With PBE+D3(BJ), we obtain for the (11-20) surface of InAlPAs (P3m1) (4.1 Å film) (remark: doubtful: it includes the strain energy of another functional's geometry) a surface energy of 0.71 J/m2.

With vdW-DF-C09, we obtain for a sheet of alpha-PbO (P4/nmm) (1 layer) a formation energy of -1.08 eV/atom.

Calculations on the (010) surface of Ag3O4 (P21/c) (d_slab = 13.8 Å) with r2SCAN+D3(BJ) yield a density of states within about 0.2 eV of the Fermi level of 0.548 states/eV per atom.

Calculations on the (10-10) surface of wurtzite CdSe (d_slab = 11.2 Å) with PBE+D4 yield a theoretical band gap of 1.21 eV. When bulk CdSe (wurtzite, P63mc) is measured, the band gap is 1.75 eV (298 K).

Calculations on Pb2SeS (P4/mmm) with PBEsol yield a highest zone-centre vibration of the computed cell of 105.1 cm⁻¹ and an energy of mixing from PbS and PbSe in the Fm-3m structure of 13.21 meV/atom.

With PET-MAD-S 1.6 (machine-learned potential), we obtain for rock-salt NY a shear modulus (Hill average) of 120.5 GPa, a Young's modulus (Hill average) of 284.8 GPa, an elastic constant C11 of 309.0 GPa, an elastic constant C12 of 68.82 GPa, an elastic constant C44 of 120.8 GPa and a Poisson's ratio (Hill average) of 0.181.

Calculations on BiS4Ta (Cm) with PBE+D3(BJ) yield a mean spacing of the layers of 5.808 Å.

With PW91, we obtain for GaIn2N6Sc3 (R3) (remark: doubtful) a hole mass (harmonic mean over directions) of 0.538 m_e.

With r2SCAN+D3(BJ), we obtain for a neutral S-on-Br antisite defect in demicheleite-(Br) (BiBrS) (Pnma) (24-atom host supercell) (remark: doubtful) a theoretical gap between filled and empty levels of 0.778 eV.

With vdW-DF-cx, we obtain for N replacing C in CGeSi2 (Pmm2) (on 1 of 8 sublattice sites) (remark: doubtful: it includes the strain energy of another functional's geometry) a substitution energy of -0.88 eV.

Calculations on the (001) surface of wolframite-type ScNbO4 (P2/c) (5.1 Å film) with HSE06 yield a theoretical smallest direct gap of 4.329 eV. Experimentally, ScNbO4 (P2/c) has an optical gap of 4.8 eV (from a fit with excitons, not a Tauc plot, at room temperature, by diffuse reflectance, on a powder).

With PET-OMat-S (machine-learned potential), we obtain for Ag2Th (P6/mmm) a volume of 23.2 Å³/atom. In experiments on it, the volume is 22.65 Å³/atom (diffraction).

Calculations on the (010) surface of BiSbSTe2 (Cm) (6.3 Å film) with PET-OMAD-S (machine-learned potential) yield a surface energy of 0.41 J/m2.

Calculations on the (11-20) surface of Hf2N3Zr2 (R3m) (d_slab = 4.8 Å) with PBE yield a mean distance to the nearest neighbour of 2.107 Å, a distance between the film's outermost nuclei of 3.182 Å and a shortest distance between two atoms of 2.005 Å.

Calculations on a neutral O vacancy defect (site 8 of 8) in ordered Zr0.25Ti0.75O2 (Pm) (24-atom host supercell) with PBEsol yield a mean outward shift of the defect site's first shell of neighbours of 0.024 Å and a largest shift of a host atom of 0.214 Å.

Calculations on the (001) surface of ordered Hf0.5Ti0.5O2 (P2/c) (d_slab = 7.7 Å) with PBE yield an electron affinity of 3.77 eV.